r2SCAN+D3(BJ)-ATM run on rhombohedral Ge1 Hf2 Pt2 Sn1 in R3m finished: calculated smallest direct gap = 1.705 eV
evGW0@r2SCAN run on monoclinic H2 K2 S1 in C2/c finished: calculated smallest direct gap = 6.499 eV
DD-r2SCANH run on trigonal Na2 O3 Te1 in P321 finished: calculated smallest direct gap = 6.231 eV
DD-r2SCANH run on tetragonal Br1 Cl3 Cs1 Mg1 Rb1 in I4mm, +2% (001) biaxial strain finished: calculated smallest direct gap = 7.855 eV
mBJ run on orthorhombic F2 La1 S2 Sb1 in Pmn2_1 finished: calculated smallest direct gap = 2.511 eV
r2SCANh run on orthorhombic Ge2 Si1 Sn3 in Imm2 finished: calculated smallest direct gap = 0.451 eV
rSCAN run on trigonal InAlP2 (indium aluminum phosphide) in P3m1 finished: calculated smallest direct gap = 2.027 eV; vs experiment: In0.5Al0.5P (zincblende random alloy, F-43m): smallest direct gap 2.6 eV (film, low-temperature optical absorption)
vdW-DF-cx run on orthorhombic As2 Ga4 In1 P3 in Imm2 finished: calculated smallest direct gap = 0.718 eV
GW (G₀W₀@r2SCAN) run on rhombohedral KMg4Sb3 (potassium magnesium antimonide) in R-3m, +3% (0001) biaxial strain finished: calculated smallest direct gap = 1.484 eV
QSGW run on hexagonal Ag1 F2 H1 in P6_3/mmc finished: calculated smallest direct gap = 6.762 eV
r2SCAN meta-GGA run on tetragonal In2GaP3 (indium gallium phosphide) in I-4m2, (001) biaxial strain, ε∥ = -2.25%, ε⊥ = 0 finished: calculated smallest direct gap = 1.456 eV
MN12-SX run on orthorhombic Cd2 Mg1 S2 Se1 in Imm2, under 1 GPa pressure finished: calculated smallest direct gap = 2.373 eV